Compound, Symmetry, Case, Functional, Remark, Result, measured
TiSTe, -, "sheet, +2% biaxial strain in its plane", r²SCAN, doubtful: the gap is so narrow that the bands may be crossed or inverted, calculated direct band gap 0.482 eV, -
Nb3Se4, P63/m, -, r2SCAN+SOC, -, "near-Fermi-level density of states (DOS, window half-width ≈ 0.4 eV) 0.419 states/eV per atom", -
Li2TaNbO6, R3, -, GGA-PBEsol, -, calculated E_g 3.47 eV, -
Al3B5As8, Pm, -, PBE+D3(BJ), -, enthalpy of formation 0.19 eV/atom, -
MgGaAlSe4, I-4, -, HSE, -, calculated direct band gap 3.344 eV, -
ReFe2Si, Fm-3m, -, GGA-PBE, -, net magnetization 0.66 μB/atom, -
Y2InGaO6, P-6m2, +1% uniaxial strain along [11-20], MACE-MPA-0 (machine-learned potential), -, average volume per atom 13.8 Å³ per atom, -
CuInF2Cl2, P4mm, -, SevenNet-l3i5 (machine-learned potential), doubtful: it includes the strain energy of another functional's geometry, enthalpy of formation -1.30 eV/atom, -
Ge3SiO8, P2/m, -, GGA-PBE, -, average volume per atom 9.3 Å³ per atom, -
ZrTi3O8, P-4m2, at 12 GPa, GGA-PBE, -, unit-cell parameter a 3.816 Å; unit-cell parameter c 9.598 Å; density 4.311 g/cc; mean nearest-neighbour distance 1.945 Å, -
In3SbP2, I-4m2, -0.5% biaxial strain in the (110) plane, GGA-PBE, -, strain perpendicular to the (110) plane 0.568 %, -
W6Mo, Fmmm, +1% biaxial strain in the (010) plane, GGA-PBEsol, -, unit-cell parameter a 3.182 Å; unit cell dimension b 4.422 Å; unit-cell parameter c 31.55 Å; density 17.95 g/cc; mean nearest-neighbour distance 2.724 Å; min. W–1NN distance 2.724 Å, -
Pb8S2Se5Te, Pm, -, rev-vdW-DF2, -, d_avg (Pb site to first-shell neighbours) 3.041 Å, -
Sr2ZrTiO6, I4/m, -, GGA-PBEsol, -, enthalpy of formation -3.32 eV/atom, -
A-La2O3, -, +0.5% biaxial strain in the (0001) plane, GGA-PBE, -, unit-cell parameter a 3.957 Å; unit-cell parameter c 6.145 Å; density 6.492 g/cc; mean nearest-neighbour distance 2.450 Å; min. La–1NN distance 2.377 Å; distance from La to its farthest first-shell neighbor 2.744 Å, "unstrained La2O3 (P-3m1): a = 3.938, c = 6.136 Å (298 K); unstrained La2O3 (hexagonal, P-3m1): density = 6.51 g/cm³ (X-ray)"
GeSi3, R3m, -2% biaxial strain in the (0001) plane, PET-OMat-S (machine-learned potential), without LO-TO splitting, highest-frequency Γ mode without LO–TO splitting 504 cm^-1, "Si0.75Ge0.25 (diamond-type random alloy, Fd-3m): highest zone-centre phonon = 502 cm⁻¹ (film, 300 K, Raman scattering)"
calcite-type CdCO3, -, "-3.6% biaxial strain in the (10-10) plane, other dimensions held", GGA-PBE, -, mean nearest-neighbour distance 1.486 Å; min. C–1NN distance 1.292 Å; distance from C to its farthest first-shell neighbor 1.293 Å, -
Si3GeN4SeO, P1, P1 order with 38% unlike pairs, MACE-MPA-0 (machine-learned potential), -, average volume per atom 13.5 Å³ per atom, -
Sn2GeSi, Pmm2, -1.5% biaxial strain in the (001) plane, GGA-PBEsol, -, distance from Sn to its farthest first-shell neighbor 2.755 Å; strain perpendicular to the (001) plane 1.347 %, -
PbGeCl4, R-3m, -, PET-OMat-S (machine-learned potential), -, enthalpy of formation -1.07 eV/atom, -
Ba2H6CoO6, P21/c, -, HSE, -, calculated E_g 4.63 eV, -
HfNbC2, Fd-3m, -, GGA-PBE, -, average volume per atom 11.8 Å³ per atom, -
InGaN2, P3m1, -, GGA-PBE, doubtful: the gap is so narrow that the bands may be crossed or inverted, calculated E_g 0.13 eV, "In0.5Ga0.5N (alloy, wurtzite, P63mc): band gap = 1.75 eV (film, 295 K, optical absorption)"
HfZrW2Mo2, Imm2, +1.5% biaxial strain in the (001) plane, PET-MAD-S 1.6 (machine-learned potential), -, E_strained − E_unstrained 6.461 meV atom⁻¹; ⟨σ_∥⟩ (tension positive) 3.740 GPa, -